DFT results

- Co₉Ag₂Cu [Pm]: EAM (force field) lowest q = 0 optical phonon frequency ν_opt (minus sign if imaginary) 71.50 cm^-1
- PtPd₃Ni₂Si₃ [Amm2], +1% uniaxial deformation along [100]: DFT-PBEsol longest Ni bond length in the first coordination shell 2.352 Å, mean ε_trans -0.420 %
- Li2CoCl4 [Cmmm], -4.5% biaxial strain in the (001) plane: DFT-PBEsol highest spin magnetic moment among all atomic sites 2.436 μB; vs observed: Li2CoCl4 (Cmmm): ordered moment 2.19 μB (for Co, in a crystal that orders only below 7 K, at 3.5 K, by neutron diffraction, on a powder)
- rocksalt titanium(IV) carbide, +1% equibiaxial strain in (111): DFT-PBEsol lattice constant a 4.314 Å, crystal density 4.953 g/cm^3, average nearest-neighbor distance ⟨dNN⟩ 2.157 Å, shortest Ti–X distance (X in the first shell) 2.157 Å, longest Ti bond length in the first coordination shell 2.157 Å, εzz (z normal to the (111) plane) -0.630 %; vs observed: unstrained TiC (face-centred cubic, Fm-3m): density 4.93 g/cm³ (298 K); unstrained TiC (fcc rocksalt, Fm-3m): a = 4.325 Å (ceramic, X-ray diffraction)